Computed values

According to HSE06 hybrid DFT, Zr2Pt2S3Se5 [Pm] has a calculated lowest direct band-gap energy E_dir of 0.723 eV. At the HSE06+D3(BJ) level, monoclinic C4H21NO6 [P2_1/m, No. 11] (at p = 1 GPa) shows a calculated lowest direct band-gap energy E_dir of 6.431 eV. At the r2SCAN50 level, orthorhombic ScInAl2N4 [Cmmm, No. 65] (at p = 6 GPa) shows a calculated lowest direct band-gap energy E_dir of 6.930 eV. According to r2SCANh, C5H10N2Te2 [C2/c] has a calculated lowest direct band-gap energy E_dir of 2.125 eV. According to HSE06 hybrid DFT, monoclinic KTlO [C2/m, No. 12] ([100] axis strained by +1.6%, remaining dimensions unchanged) has a calculated lowest direct band-gap energy E_dir of 2.551 eV. According to HSE06 hybrid DFT, trigonal Al2WO6 [P-31m, No. 162] has a calculated lowest direct band-gap energy E_dir of 4.316 eV. According to DD-RSH-CAM, Cu2ZnCdGa2S6 [P1] (+2.4% biaxial strain in the (001) plane) has a calculated lowest direct band-gap energy E_dir of 2.125 eV. At the r2SCAN+rVV10+SOC level, monoclinic C2Cl3N [P2_1/c, No. 14] (at p = 1.5 GPa) shows a calculated lowest direct band-gap energy E_dir of 4.537 eV. According to HSE06+D3, Hf2SnSSe5 [P3m1] (-1% biaxial strain in the (0001) plane) has a calculated lowest direct band-gap energy E_dir of 1.758 eV, a directional harmonic mean hole mass ⟨1/m_h*⟩⁻¹ of 0.282 mₑ, a ΔE vs. the undeformed cell of 2.498 meV/atom and an average in-plane stress (σ_xx + σ_yy)/2 (tensile > 0) of -1.493 GPa. According to HSE06+D3(BJ), triclinic P4SeO7 [P-1, No. 2] (at p = 4 GPa) has a calculated lowest direct band-gap energy E_dir of 4.075 eV. At the HSE06 hybrid DFT level, tetragonal K4WO5 [I4, No. 79] (+1% equibiaxial strain in (110)) shows a calculated lowest direct band-gap energy E_dir of 4.734 eV, a ΔE vs. the undeformed cell of -0.042 meV/atom and an average in-plane stress (σ_xx + σ_yy)/2 (tensile > 0) of 0.060 GPa. According to HSE06 hybrid DFT, orthorhombic GaAlPAs [Pmm2, No. 25] (-1% equibiaxial strain in (001)) has a calculated lowest direct band-gap energy E_dir of 2.187 eV. At the RS-DDH level, tetragonal magnesium telluride (MgTe) [P4_2/mnm, No. 136] (uniaxial [100] strain of +1%) shows a calculated lowest direct band-gap energy E_dir of 3.587 eV and a median of the energy distribution of optical transitions of 6.165 eV. When unstrained MgTe (F-43m) is measured, the band gap is 3.5 eV (quoted in the Experimental column of Table 1). At the r2SCANh level, triclinic C9H5N [P-1, No. 2] (-0.75% equibiaxial strain in (001)) shows a calculated lowest direct band-gap energy E_dir of 3.734 eV. According to DD-r2SCANH, triclinic C18H12N4 [P-1, No. 2] has a calculated lowest direct band-gap energy E_dir of 3.014 eV. According to r2SCANh, Mg2C3 [Pnnm] has a calculated lowest direct band-gap energy E_dir of 3.577 eV. At the HISS level, rhombohedral MgCdCl2 [R-3m, No. 166] (remark: doubtful: the gap is so narrow that the bands may be crossed or inverted) shows a calculated lowest direct band-gap energy E_dir of 0.986 eV. At the sX-LDA level, triclinic C14H12N2O4 [P-1, No. 2] shows a calculated lowest direct band-gap energy E_dir of 3.408 eV. At the SCAN level, rhombohedral Zn2LaBiO6 [R-3, No. 148] (shear strain of +5.4% between the [11-20] and [1-100] directions) shows a calculated lowest direct band-gap energy E_dir of 2.173 eV. According to DFT (PBEsol), HfZr3O8 [R-3m] has a calculated lowest direct band-gap energy E_dir of 3.696 eV. At the DFT-LDA level, monoclinic Y4Hf3Zr3O18 [Cm, No. 8] shows a calculated lowest direct band-gap energy E_dir of 2.745 eV. At the HSE06 hybrid DFT level, monoclinic Pd2PtCd2O8 [C2/m, No. 12] shows a calculated lowest direct band-gap energy E_dir of 2.719 eV. At the DFT-LDA level, trigonal carborundum (SiC) [P3m1, No. 156] (shear strain of +2.25% between the [11-20] and [0001] directions) shows a calculated lowest direct band-gap energy E_dir of 2.742 eV. In the lab, unstrained SiC (cubic, F-43m) shows a smallest direct gap of 6.0 eV (300 K). At the mBEEF level, orthorhombic Na2TaNbO6 [Imm2, No. 44] shows a calculated lowest direct band-gap energy E_dir of 2.636 eV. At the rev-vdW-DF2 level, monoclinic C26H20N2O4Se4 [C2/c, No. 15] (using the C26H20N2O4S4 cell parameters) shows a calculated lowest direct band-gap energy E_dir of 1.112 eV. According to SCAN, an ultrathin sheet of Sb4S3Se3 (in-plane ε_xx = ε_yy = +1%) has a calculated lowest direct band-gap energy E_dir of 1.385 eV. According to evGW@r2SCAN, rhombohedral Ti3PtS8 [R-3m, No. 166] (+3% equibiaxial strain in (0001)) has a calculated lowest direct band-gap energy E_dir of 1.570 eV. At the HSE06 hybrid DFT level, triclinic C10H8Br2F2N2Pt [P-1, No. 2] (at p = 0.5 GPa) shows a calculated lowest direct band-gap energy E_dir of 3.445 eV. At the HSE06+D3 level, orthorhombic AgNCO [Cmcm, No. 63] (at p = 6 GPa) shows a calculated lowest direct band-gap energy E_dir of 3.349 eV. At the HSE06 hybrid DFT level, Ag3HfF7 [Cm] shows a calculated lowest direct band-gap energy E_dir of 3.466 eV. According to PBE0, tetragonal Al4GeSb2Se [I-42m, No. 121] has a calculated lowest direct band-gap energy E_dir of 1.969 eV. According to evGW@r2SCAN, tetragonal TiSnS4 [P-4m2, No. 115] has a calculated lowest direct band-gap energy E_dir of 1.845 eV.